Computed values

Within DFT-LDA, a sheet of β-InSe (space group P63/mmc) (2 layers) is found to have a calculated bandgap of 0.89 eV. Experimentally, bulk InSe (P63/mmc) has a band gap of 1.34 eV (single crystal, 17 K, optical absorption edge).

The (010) surface of RuCoCuAl3 (space group Amm2) (6.2 Å film) was studied in DFT (PBE), where its mean nearest-neighbour distance equals 2.506 angstrom, its film thickness (nucleus to nucleus) equals 4.600 angstrom and its shortest interatomic distance d$_{min}$ equals 2.430 angstrom.

Within DFT-LDA, the (11-20) surface of lithium bismuthate (LiBiO$_{3}$) (space group R-3c) (5.4 Å film) is found to have an E$_{vac}$ − E$_{VBM}$ of 7.30 eV.

A slab cut parallel to the (110) plane of silicon(IV) oxide (SiO$_{2}$) (about 12 Å thick, with Se for the outermost O) was studied in r2SCAN meta-GGA, where its work function equals 3.26 eV.

The (110) surface of Ti$_{2}$ZrCN$_{2}$ (space group I4mm) (4.4 Å film) was studied in DFT (PBEsol), where its work function equals 2.76 eV.

Within DFT (PBEsol), the (100) surface of SnGe$_{2}$ (space group C2/m) (12.6 Å film, hydrogen-capped) is found to have an E$_{vac}$ − E$_{VBM}$ of 4.29 eV.

Neutral $\mathrm{In_{Na}}$ in NaSrIn$_{3}$P$_{4}$ (space group P-43m) (36-atom cell) was studied in DFT (PBE), where its average outward displacement of the defect's nearest neighbors equals -0.119 angstrom and its largest displacement of a host atom equals 0.141 angstrom.

Neutral $\mathrm{V_{Ge}}$ (3-fold site) in Ge$_{3}$C$_{2}$S$_{2}$ (space group P3) (28-atom cell) was studied in DFT (PBEsol) (remark: doubtful: the cells may differ in a second way, such as a distortion that only some of them made, so their differences needn't come from the stated change), where its DOS within ~0.4 eV of E$_{F}$ equals 0.022 states/eV per atom.

La$_{2}$CuAl$_{7}$ (space group P4mm) was studied in r2SCAN meta-GGA, where its DOS within ~0.4 eV of E$_{F}$ equals 0.360 states/eV per atom.

Within DFT (PBEsol), neutral $\mathrm{V_{Se}}$ (site 2 of 3) in a sheet of ordered Sb$_{2}$S$_{0.5}$Se$_{2.5}$ (20-atom cell) is found to have a thickness d from the bottommost to the topmost atom of 6.740 angstrom, an average outward displacement of the defect's nearest neighbors of -0.068 angstrom and a largest displacement of a host atom of 0.143 angstrom.

A neutral Zn-on-Mg antisite in MgZn3O4 (space group Pm) (32-atom cell, from the pure elements) was studied in PBE+D3(BJ) (remark: doubtful: it includes the strain energy of another functional's geometry), where its defect formation energy equals 2.59 eV.

The (100) surface of Mn$_{2}$Fe$_{2}$Co (space group C2/m) (5.7 Å film) was studied in RPBE (remark: doubtful: it includes the strain energy of another functional's geometry), where its γ$_{surf}$ equals 2.52 J/m^2.